Computed values

[GGA-PBEsol] GeSi₂ (space group P3m1): crystal density = 3.421 g/cm3, mean distance to the closest neighbouring atom = 2.373 angstrom, lattice constant a = 3.893 angstrom, lattice parameter c = 9.525 angstrom, mean Ge-site bond distance (CN = 4) = 2.392 angstrom
[GGA-PBEsol] NaZn2 (space group Fd-3m): crystal density = 4.740 g/cm3, mean distance to the closest neighbouring atom = 2.824 angstrom, lattice constant a = 7.553 angstrom, mean Zn-site bond distance (CN = 6) = 2.670 angstrom
[GGA-PBEsol] K-Cd-Bi compound KCdBi (space group P4/nmm): crystal density = 6.054 g/cm3, mean distance to the closest neighbouring atom = 3.213 angstrom, lattice constant a = 4.875 angstrom, lattice parameter c = 8.322 angstrom, mean Bi-site bond distance (CN = 4) = 3.027 angstrom
[r²SCAN] cubic KTO, (001) biaxial strain, ε = -1.2%: crystal density = 7.114 g/cm3, mean distance to the closest neighbouring atom = 2.144 angstrom, shortest center-to-vertex distance in the K coordination polyhedron = 2.792 angstrom, distance from K to its farthest first-shell neighbor = 2.815 angstrom, strain perpendicular to the (001) plane = 0.448 % [observed: unstrained KTaO3 (perovskite, Pm-3m): density 6.97 g/cm³]
[GGA-PBEsol] YScN2 (space group P3m1): crystal density = 4.439 g/cm3, mean distance to the closest neighbouring atom = 2.179 angstrom, lattice constant a = 3.835 angstrom, lattice parameter c = 4.755 angstrom, mean Sc-site bond distance (CN = 4) = 2.197 angstrom
[GGA-PBEsol] fluorite-type In₂Au, -0.5% [001] uniaxial strain: crystal density = 10.12 g/cm3, mean distance to the closest neighbouring atom = 2.833 angstrom, shortest center-to-vertex distance in the Au coordination polyhedron = 2.833 angstrom, distance from Au to its farthest first-shell neighbor = 2.833 angstrom, mean lateral strain ε_lat = 0.220 % [observed: unstrained In2Au (Fm-3m): density 10.3 g/cm³]
[GGA-PBEsol] Cu3Au-type InPt₃: crystal density = 18.26 g/cm3, mean distance to the closest neighbouring atom = 2.823 angstrom, lattice constant a = 3.993 angstrom, mean In-site bond distance (CN = 12) = 2.823 angstrom [observed: density 18.33 g/cm³ (yixunite), a = 3.99 Å (Cu3Au type)]
[GGA-PBEsol] In₃BP₄ (space group P-43m): crystal density = 4.706 g/cm3, mean distance to the closest neighbouring atom = 2.228 angstrom, lattice constant a = 5.530 angstrom, mean separation ⟨d⟩ between indium and its 4 closest neighbors = 2.532 angstrom, mean separation ⟨d⟩ between boron and its 4 closest neighbors = 2.045 angstrom
[GGA-PBEsol] strontium magnesium oxide SrMg₃O₄ (space group Pm-3m): crystal density = 3.919 g/cm3, mean distance to the closest neighbouring atom = 2.283 angstrom, lattice constant a = 4.565 angstrom, mean separation ⟨d⟩ between strontium and its 6 closest neighbors = 2.283 angstrom, mean separation ⟨d⟩ between magnesium and its 6 closest neighbors = 2.283 angstrom
[GGA-PBEsol] 8H-SiC (space group P63mc), started as P63mc (form 1): crystal density = 3.223 g/cm3, mean distance to the closest neighbouring atom = 1.885 angstrom, lattice constant a = 3.079 angstrom, lattice parameter c = 20.13 angstrom, minimum nearest-neighbour distance for Si = 1.884 angstrom [observed: a = 3.079, c = 20.147 Å (8H, 300 K); SiC (4-layer polytype, P63mc): density 3.21 g/cm³ (ceramic, sintered, mixed 4H/6H, powder with 0.6 wt% O)]
[GGA-PBEsol] Nb-Ru-Al compound Nb₃Ru₂Al (space group P4/mmm): crystal density = 8.812 g/cm3, mean distance to the closest neighbouring atom = 2.731 angstrom, lattice constant a = 2.980 angstrom, lattice parameter c = 10.77 angstrom, mean Nb-site bond distance (CN = 12) = 2.841 angstrom
[GGA-PBEsol] MnP-type IrSi (space group Pnma): crystal density = 13.09 g/cm3, mean distance to the closest neighbouring atom = 2.409 angstrom, lattice constant a = 5.539 angstrom, lattice constant b = 3.211 angstrom, lattice parameter c = 6.286 angstrom, mean Ir-site bond distance (CN = 10) = 2.649 angstrom [observed: density 13.067 g/cm³ (MnP type, X-ray density), a = 5.546 Å (powder, on the paper's own axes)]